Calculations on N2VZr (P-3m1) (under biaxial strain of -4.5% in the (0001) plane) with PBEsol (remark: without LO-TO splitting) yield a top zone-centre optical mode of 633 cm⁻¹.

Experimentally, CW (P-6m2) has a density of 15630 kg/m³ (298 K). With PBE, we obtain for CW (P63mc) a calculated density of 12.80 g/cm³, a mean NN distance of 1.987 angstrom, a cell length a of 3.126 angstrom, a unit-cell parameter c of 6.006 angstrom and a mean distance between the carbon site and the 4 closest atoms of 2.050 angstrom.

With PET-OMat-S (machine-learned potential), we obtain for GeNbSi3W (Amm2) (under biaxial strain of +2.4% in the (100) plane) an energy relative to the unstrained structure of 23.42 meV per atom and an average in-plane stress (tensile positive) of 9.947 GPa.

Calculations on GaAl2BN4 (Pm) with AM05 yield a calculated E_g^dir of 3.485 eV.

Calculations on As5Ga3In3P (Pmm2) (-0.75% uniaxial strain parallel to [001]) with PBEsol0 yield a calculated bandgap of 1.5 eV.

Calculations on CrHfN3Zr (P3m1) (+0.75% uniaxial strain parallel to [1-100]) with PET-OMat-S (machine-learned potential) yield an atomic volume of 11 Å^3/atom.

Calculations on ZrAlC2 (P4/mmm) with PET-OMAD-S (machine-learned potential) yield a G_Hill of 105.1 GPa, an aggregate Young's modulus Y (VRH) of 267.2 GPa, an elastic stiffness constant C11 of 384.8 GPa, an elastic stiffness constant C12 of 117.0 GPa, an elastic stiffness constant C13 of 103.4 GPa and an elastic stiffness constant C33 of 341.7 GPa.

In the lab, GdO3Sc (orthorhombic perovskite, Pnma) shows a = 5.481, c = 7.929 Å (Pbnm setting, on the paper's own axes). In the lab, unstrained GdO3Sc (perovskite, Pnma) shows a density of 6.638 g/cm³ (from unit-cell volume). Calculations on orthorhombic GdO3Sc (under biaxial strain of +3% in the (001) plane) with PBE yield a cell length a of 5.957 angstrom, a b lattice parameter of 8.266 angstrom, a unit-cell parameter c of 5.385 angstrom, a calculated density of 6.268 g/cm³, a mean NN distance of 2.157 angstrom and a d_min(Gd–first shell) of 2.269 angstrom.

Calculations on SiTi (Cmmm) (-4.5% equibiaxial strain in (001), other strain components zero) with LDA yield a mean density of states in a window of roughly ±0.2 eV centred on E_F of 0.470 states/eV per atom.

Calculations on C2PbTi4Zn (P-6m2) (-2% uniaxial strain parallel to [11-20]) with PBE yield a cell length a of 3.144 angstrom, a unit-cell parameter c of 13.90 angstrom, a calculated density of 6.896 g/cm³, a mean NN distance of 2.328 angstrom, a d_min(Ti–first shell) of 2.113 angstrom and a longest Ti–neighbour distance in the first coordination sphere of 2.144 angstrom.

When unstrained AlN (zincblende, F-43m) is measured, the band gap is 5.34 eV. Calculations on zinc-blende AlN (under biaxial strain of -1.6% in the (001) plane) with r²SCAN yield a calculated bandgap of 3.8 eV.

Calculations on a 2D form of SSn with HSE06@PBE yield a calculated bandgap of 1.7 eV.

Calculations on MnFe2CoPd8 (Pmm2) with PBE yield a mean density of states in a window of roughly ±0.4 eV centred on E_F of 0.814 states/eV per atom, a spin polarization near E_F of -42.41 % and a highest spin moment of any atom of 3.829 μB.

Calculations on BaCrSb2 (I4/mmm) (+0.75% uniaxial strain parallel to [001]) with PBE yield a cell length a of 4.398 angstrom, a unit-cell parameter c of 25.25 angstrom, a calculated density of 5.886 g/cm³, a mean NN distance of 3.044 angstrom, a d_min(Sb–first shell) of 2.752 angstrom and a longest Sb–neighbour distance in the first coordination sphere of 3.110 angstrom.

With PBE, we obtain for AuMnZr (C2/m) (under biaxial strain of -3% in the (010) plane) a calculated bandgap of 0.0 eV.

Calculations on O4PbSi (Pmn21) with PBEsol yield an E_form of -1.7 eV/atom.